First-principles data

With PBEsol, we obtain for the (100) surface of Ga (Cmce) (6.8 Å film) a work function of 4.55 eV. When Ga (Cmce) is measured, the work function is 4.2 eV (metallic).
Calculations on β-Ga2O3 (C2/m) with WC yield a volume of 10.7 Å³ per atom. Experiment gives Ga2O3 (C2/m) a volume of 10.44 Å³/atom (273 K, diffraction).
With PBEsol, we obtain for Ga_Si (site 1 of 5) in GeSi5C5Sn (P3m1) (site fraction 1/15) a density of states within about 0.4 eV of the Fermi level of 0.105 states/eV per atom.
Calculations on alpha-germanium selenide (Pnma) with rev-vdW-DF2 yield a lattice constant a of 11.12 Å, a lattice constant b of 3.903 Å, a lattice constant c of 4.356 Å, a density of 5.325 g/cm³, a mean distance to the nearest neighbour of 2.577 Å and a mean spacing of the layers of 5.561 Å. As measured, it has a = 10.79, b = 3.82, c = 4.38 Å (diffraction, on the paper's own axes) and a density of 5.6 g/cm³.
Calculations on SnSi2N4 (P21/m) with PBEsol+D3(BJ) yield a hole mass (harmonic mean over directions) of 1.175 m_e.
Calculations on V_Ge× (site 1 of 4) in ordered GeS0.5Se0.25Te0.25 (Pm) (32-atom host supercell) with LDA (remark: doubtful: the moment doesn't fit the electron count, so bands are partly filled on this k-mesh) yield a net spin moment of the cell of 0.658 μB and a largest spin moment on one atom of 0.195 μB.
With HSE06@PBE, we obtain for ordered Sn0.25Ge0.5Si0.25O2 (Imm2) a calculated widest gap near the Fermi level of 3.733 eV and a calculated gap between filled and empty levels of 3.733 eV.
Calculations on the CSi2 (110) surface (Imma) (7.6 Å slab) with PBEsol yield a density of states within about 0.2 eV of the Fermi level of 0.202 states/eV per atom.
With LDA, we obtain for an ultrathin sheet of β-gallium telluride (2 ML) an ionization potential of 5.03 eV. Measurements on GaTe (C2/m) find an ionisation energy of 4.95 eV.
With PBE, we obtain for the Co2NiSi6 (101) surface (I4/mmm) (11.1 Å slab) a work function of 4.87 eV.
With PBE+D3(BJ), we obtain for the wurtzite aluminum arsenide (10-10) surface (10.5 Å slab) an ionization potential of 5.24 eV. Measurements on AlAs (F-43m) find an ionisation energy of 6 eV.
Calculations on SnSb2Te4 (R-3m) with rev-vdW-DF2 (remark: doubtful: the gap is so narrow that the bands may be crossed or inverted) yield a calculated band gap of 0.13 eV.